First-principles data

Formula; Symmetry; Case; Functional; Remark; Result; measured
H2P2ZrO6; P-3m1; -; DFT (PBEsol); -; theoretical energy gap 3.94 eV; -
MnSe3Th; Cmcm; -; SevenNet-l3i5 (machine-learned potential); not the ground state; "polycrystalline shear modulus in the Voigt-Reuss-Hill approximation 22.95 GPa; polycrystalline Young's modulus (Hill) 62.34 GPa; ν_VRH 0.358"; -
CrGeTe3; -; two-dimensional structure; DFT (PBEsol); -; "theoretical largest energy gap near the Fermi level 0.368 eV; theoretical ε(lowest unoccupied) − ε(highest occupied) 0.368 eV"; -
GaP6Sb(11-20) surface; R3m; 18.2-Å-thick slab; DFT (PBEsol); -; WF 4.86 eV; -
Al2O5Si; Cmcm; -; DFT (PBEsol); -; V/N 9.3 Å³/atom; Al2O5Si (P-1): volume = 9.14 Å³/atom (diffraction)
CdSeTeZn(11-20) surface; R3m; 8.4-Å-thick slab; DFT (LDA); -; surface energy σ 0.27 J/m²; -
AsNbSi; P4/nmm; neutral vacancy on the As sublattice (V_As), vs. pure elements, 24 atoms/cell; LAK; doubtful: it includes the strain energy of another functional's geometry; formation energy E_f 2.08 eV; -
GeHfO8TiZr; Pm; -; PBE+U; -; electron band mass 1.59 m_0; -
HfTa2ZrNbC5; Imm2; (010) surface, 4.5 Å film; DFT (r2SCAN); -; WF 3.16 eV; -
cubic potassium tantalate; -; neutral vacancy on the O sublattice (V_O), vs. pure elements, 35 atoms/cell; MACE-MPA-0 (machine-learned potential); -; formation energy E_f 5.15 eV; -
InN3Sc2; P3m1; O dopant on a N site (O_N) (next to 4 Sc), x_O = 16.7%; DFT (LDA); -; "a 3.452 Å; lattice constant c 8.309 Å; mean dopant–neighbour distance over the 4 closest atoms 2.098 Å; relative change in mean atomic volume 0.138 %"; -
GeN4Si2; Cc; C dopant on a N site (C_N) (site 4 of 4), 1 out of 16; PW91; doubtful: it includes the strain energy of another functional's geometry; ΔE_sub 2.95 eV; -
ordered Ga0.5Al0.5As(100) surface; C2; 20.3-Å-thick slab; PBE0@PBE; -; theoretical direct gap Eg,dir 2.263 eV; -
gold(III) oxide(010) surface; Fdd2; 12.8-Å-thick slab; DFT (PBE); -; IP 6.32 eV; -
Sn2Si3C5; R3m; Ga substituting for Si (site 2 of 3), 1 in 9; DFT (PBEsol); -; "theoretical largest energy gap near the Fermi level 1.041 eV; theoretical ε(lowest unoccupied) − ε(highest occupied) 0.000 eV"; -
ordered Sn0.2Si0.8C; P3m1; Sc dopant on a Sn site (Sc_Sn), 1 out of 4; DFT (PBE); doubtful: it includes the strain energy of another functional's geometry; ΔE_sub -1.42 eV; -
K5Cl4Br; R-3m; Sr substituting for K (site 2 of 3), 20% Sr; PBE+D3(BJ); doubtful; "net spin magnetic moment per cell 0.018 μ_B; maximum site-projected spin moment 0.013 μ_B"; -
PdAg3; Pnnm; (100) surface, 10.0 Å film; DFT (PBE); -; surface energy σ 0.90 J/m²; -
AlAs6GaIn4; Cm; -; DFT (PBE); -; formation enthalpy -0.28 eV atom⁻¹; -
β-Si3N4; P63/m; (0001) surface, 4.4 Å film; HSE06@PBE; -; IP 6.75 eV; -
BiSb3Te6; -; neutral Te-on-Sb antisite (site 1 of 3) in a sheet, 20-atom cell; hybrid DFT (HSE06); -; "theoretical largest energy gap near the Fermi level 0.348 eV; theoretical ε(lowest unoccupied) − ε(highest occupied) 0.000 eV"; -
In2Sb2Se3Te3; Cm; two-dimensional structure, 1-layer-thick film; DFT (LDA); doubtful; WF 5.48 eV; -
HfZrO4; Pmmn; neutral O vacancy (site 3 of 4), 48-atom cell, from the pure elements; DFT (PBE); doubtful: it includes the strain energy of another functional's geometry; formation energy E_f 5.95 eV; -
Mo2SnTe8W; Pm; -; PBE+D3(BJ); -; "a 6.330 Å; b-axis lattice constant 3.515 Å; lattice constant c 13.73 Å; theoretical density 8.239 g/cc; average nearest-neighbor distance 2.775 Å; lattice angle β of the conventional cell 90.99 deg"; -